Compound	Space group	Case	Functional	Remark	Result	measured
ReV₂NbS₈	P3m1, no. 156	-	PBE+D3(BJ)	-	density ρ 5.171 g/cc; average nearest-neighbor distance ⟨dNN⟩ 2.384 Å; lattice parameter a 3.195 Å; c lattice constant 23.15 Å; mean bond length between the V site and its 6 nearest neighbours 2.354 Å	-
disodium hexachlorostannate	Fm3̄m, no. 225	-	PBEsol	-	mean atomic volume 25.7 Å^3/atom	-
face-centered cubic platinum	-	-	PBE	-	lattice parameter a 3.968 Å; density ρ 20.73 g/cc; average nearest-neighbor distance ⟨dNN⟩ 2.806 Å	a = 3.922 Å (273 K, X-ray diffraction), density = 21.45 g/cm³ (native platinum)
germanium(II) selenide	-	free-standing 2D crystal, uniaxially strained in-plane by +1.6%, normal to a shortest lattice vector	HSE06@PBE	-	calculated minimum direct band gap 3.121 eV	-
zinc germanium dinitride	R3m, no. 160	+0.8% (0001) biaxial strain	TASK	-	calculated energy gap 0.00 eV	unstrained ZnGeN2 (orthorhombic, Pna21): band gap = 3.3 eV (direct)
YNaGe₂O₆	P4/mmm, no. 123	external pressure of 16 GPa	PBEsol	-	CBM effective mass 0.27 m_e	-
FeCo₃	Pm3̄m, no. 221	-	TPSS	-	mean atomic volume 10.8 Å^3/atom	-
gallium monosulfide	-	free-standing 2D crystal, uniaxial ε = -0.8% along the shortest lattice translation	PW91	-	elastic strain energy 0.498 meV atom⁻¹; 2D uniaxial stress σ (positive in tension) -0.604 N/m	-
WTeMoO9	P2/m	-	PBEsol	doubtful: the gap is so narrow that the bands may be inverted	CBM effective mass 0.22 m_e	-
Pt₃SeS₅	-	free-standing 2D crystal, +0.75% in-plane biaxial strain	rSCAN	doubtful	valence band maximum below the vacuum level 6.70 eV	-
molybdenum sulfoselenide	P3̄m1, no. 164	-0.8% (0001) biaxial strain	rev-vdW-DF2	-	direction-averaged hole mass mh (harmonic mean) 0.892 m_e; elastic strain energy 2.054 meV atom⁻¹; mean biaxial stress (tension positive) -1.998 GPa	-
M'-type yttrium orthotantalate	-	external pressure of 2.5 GPa	PBE	-	direction-averaged hole mass mh (harmonic mean) 1.957 m_e	-
ZrCuLiS₃	Cmcm, no. 63	+2.25% (001) biaxial strain	PBE	-	mean atomic volume 19.1 Å^3/atom	-
ScYSi2O7	C2	-	mBJ	doubtful	direction-averaged hole mass mh (harmonic mean) 3.008 m_e	-
Ag2Cu3Se4	P-43m	+1.6% biaxial strain in the (001) plane	PBEsol	-	density ρ 6.297 g/cc; average nearest-neighbor distance ⟨dNN⟩ 2.490 Å; shortest Se–neighbor distance in the first coordination shell 2.484 Å; longest Se–X distance (X = first-shell neighbor) 2.500 Å; lattice strain Δd/d0 of the (001) planes -2.462 %	-
ordered Ta₀.₅Nb₀.₅P	Imm2, no. 44	+3% (100) biaxial strain	HSEsol	-	calculated energy gap 0.00 eV	-
ordered Hf₀.₂Zr₀.₈O₂	I4/m, no. 87	+0.75% (001) biaxial strain	PBEsol	-	lattice strain Δd/d0 of the (001) planes -0.283 %	-
CsKPtCl3Br3	R3m	-	PBE	-	E_form -1.20 eV atom⁻¹	-
D022-Ga₃Ti	-	-	PBE	-	mean atomic volume 16.0 Å^3/atom	volume = 15.75 Å³/atom (diffraction)
NiNa₂O₂	I4/mmm, no. 139	-	PBE	-	E_form -1.14 eV atom⁻¹	-
WHfN₂	P6̄m2, no. 187	-	r²SCAN	-	density of states within about 0.2 eV of the Fermi energy 0.137 states/eV per atom	-
hcp Ru	P63/mmc	-	PBEsol	doubtful	density of states within about 0.2 eV of the Fermi energy 0.771 states/eV per atom	-
nickelous oxide	Fm3̄m, no. 225	-	PBE+rVV10L	not the ground state	density of states within about 0.4 eV of the Fermi energy 0.566 states/eV per atom; spin polarization P close to the Fermi level -13.26 %; maximum local spin moment 1.485 μB	ordered moment = 1.81 μB (for Ni, neutron diffraction)
ReMo₂S₆	P3m1, no. 156	external pressure of 2 GPa	PBEsol	doubtful	total magnetic moment per atom 0.00 μB per atom	-